{"compound": "Ta2Si3C5", "space_group": "P3m1", "system": "-2.25% uniaxial strain along [0001]", "method": "HSE06", "calculated VBM–CBM gap [eV]": 0.00}
{"compound": "PtS3SnTe", "space_group": "P3m1", "method": "r2SCAN+rVV10", "calculated VBM–CBM gap [eV]": 0.00}
{"compound": "CuNiScZn", "space_group": "F-43m", "method": "PBEsol", "softest optical mode frequency at q = 0 (negative if unstable) [cm-1]": 120.1, "electron-phonon coupling parameter": 0.600, "electron mean free path at 300 K [nm]": 3.936}
{"compound": "TaTi3", "space_group": "Cmcm", "method": "PBEsol", "ρ_calc [g cm⁻³]": 7.981, "⟨dNN⟩ [Å]": 2.762, "cell parameter a [Å]": 6.517, "lattice parameter b [Å]": 9.488, "c [Å]": 4.368, "average distance from the Ta site to its 10 nearest neighbors [Å]": 2.841}
{"compound": "GaAlAs2", "space_group": "Pmm2", "method": "PET-OMAD-S (machine-learned potential)", "formation enthalpy [eV atom⁻¹]": -0.37}
{"compound": "BaO9Si4", "space_group": "C2", "system": "cell parameters taken from PbSi4O9", "method": "r2SCAN", "calculated minimum direct energy gap [eV]": 5.393}
{"compound": "AuN2Te", "space_group": "P-1", "method": "rVV10", "formation enthalpy [eV atom⁻¹]": 0.01}
{"compound": "Hf2S3Se3V", "space_group": "R3", "method": "r2SCAN+rVV10+SOC", "magnetization M [Bohr magnetons per atom]": 0.12}
{"compound": "post-perovskite magnesium metagermanate", "space_group": "Cmcm", "system": "under biaxial strain of +1% in the (100) plane", "measured": "unstrained MgGeO3 (Pbca): optical gap 5.68 eV (polycrystal, 295 K, diffuse reflectance)", "method": "HSE06", "calculated VBM–CBM gap [eV]": 4.59}
{"compound": "Au3V", "space_group": "P4/mmm", "system": "cell parameters taken from NbAu3", "method": "HSE06", "near-Fermi-level density of states (DOS, window half-width ≈ 0.2 eV) [states/eV per atom]": 0.661, "mean Fermi speed [10⁵ m/s]": 4.680}
{"compound": "TiPt2Se4Te2", "space_group": "P-3m1", "system": "-2% uniaxial strain along [11-20]", "method": "HSE06+D3(BJ)", "calculated VBM–CBM gap [eV]": 0.00}
{"compound": "ordered Cs0.25K0.25Rb0.5AgTe", "space_group": "I4mm", "method": "HLE16", "remark": "doubtful", "directionally averaged hole effective mass (harmonic mean) [m_e]": 0.857}
{"compound": "AsI6Li2Tl", "space_group": "R-3", "system": "-1% strain applied along the [0001] axis", "method": "optB88-vdW", "average volume per atom [Å^3/atom]": 37.5}
{"compound": "CuGeF6", "space_group": "P-1", "method": "sX-LDA", "largest atomic spin magnetic moment [Bohr magnetons]": 0.915}
{"compound": "GaSnZn5", "space_group": "P4/mmm", "method": "AM05", "near-Fermi-level density of states (DOS, window half-width ≈ 0.2 eV) [states/eV per atom]": 0.329}
{"compound": "NbPd8V3", "space_group": "C2/m", "system": "cell parameters taken from Ta3NbPd8", "method": "r2SCAN", "remark": "doubtful; without LO-TO splitting", "maximum zone-center phonon frequency (no LO-TO splitting) [cm-1]": 196}
{"compound": "Ag2BeS4Si", "space_group": "I-42m", "method": "r2SCAN", "highest Gamma-point phonon wavenumber of the calculated cell [cm-1]": 586.3}
{"compound": "B2BeC2", "space_group": "Pnnm", "method": "HSE06", "calculated minimum direct energy gap [eV]": 2.642}
{"compound": "F6GaMn", "space_group": "R-3", "method": "WC", "magnetization M [Bohr magnetons per atom]": 0.50}
{"compound": "LuRhH6", "space_group": "R-3m", "method": "PBEsol", "Debye temperature (elastic) [K]": 428.1}
{"compound": "Hg5Se2Te3", "space_group": "R3m", "method": "Stillinger-Weber (force field)", "G_Hill [GPa]": 15.73, "modulus of elasticity (Hill average) [GPa]": 42.32, "elastic tensor component C11 [GPa]": 68.71, "elastic tensor component C12 [GPa]": 35.46, "elastic tensor component C13 [GPa]": 32.75, "elastic tensor component C33 [GPa]": 71.09}
{"compound": "Al3NiTa2", "space_group": "R-3m", "method": "EAM (force field)", "remark": "doubtful: it relaxed to a cell whose proportions differ from the given one's by over 8%; without LO-TO splitting", "maximum zone-center phonon frequency (no LO-TO splitting) [cm-1]": 452}
{"compound": "ScAsSSe3", "space_group": "P1", "method": "PBEsol", "ρ_calc [g cm⁻³]": 4.326, "⟨dNN⟩ [Å]": 2.316, "cell parameter a [Å]": 5.511, "lattice parameter b [Å]": 5.655, "c [Å]": 6.041, "average distance from the Sc site to its 4 nearest neighbors [Å]": 2.653}
{"compound": "AlGa2NSb2", "space_group": "I-4m2", "method": "OFR2", "formation enthalpy [eV atom⁻¹]": 0.41}
{"compound": "LiRuAs2O6", "space_group": "R3", "method": "PBEsol", "remark": "not the ground state", "elastic tensor component C44 [GPa]": 4.49, "largest atomic spin magnetic moment [Bohr magnetons]": 1.530, "VRH Poisson's ratio": 0.336}
{"compound": "ordered Mg3Al0.5Ga0.5", "space_group": "P4/mmm", "system": "cell parameters taken from Mg6AlSn", "method": "HSE06", "calculated VBM–CBM gap [eV]": 0.00}
{"compound": "ordered InP0.8Sb0.2", "space_group": "I-4", "method": "v2-sregTM", "calculated VBM–CBM gap [eV]": 0.66}
{"compound": "Mg2ScZn", "space_group": "P4mm", "method": "WC", "near-Fermi-level density of states (DOS, window half-width ≈ 0.2 eV) [states/eV per atom]": 0.817}
{"compound": "ordered Sc0.4In0.4Al0.2N", "space_group": "R3m", "system": "under 8 GPa", "method": "DD-r2SCANH", "calculated minimum direct energy gap [eV]": 3.888}
{"compound": "F6LiNaPd", "space_group": "P312", "method": "DD-RSH-CAM", "calculated minimum direct energy gap [eV]": 8.853}
{"compound": "Au2Nb", "space_group": "P6/mmm", "system": "under 12 GPa", "method": "HSE06", "near-Fermi-level density of states (DOS, window half-width ≈ 0.2 eV) [states/eV per atom]": 0.213, "mean Fermi speed [10⁵ m/s]": 7.854}
{"compound": "Ge5SSe2Te2", "space_group": "R3m", "method": "r2SCAN", "remark": "doubtful: it relaxed to a cell whose proportions differ from the given one's by over 8%", "conduction-band effective mass [m_e]": 0.24}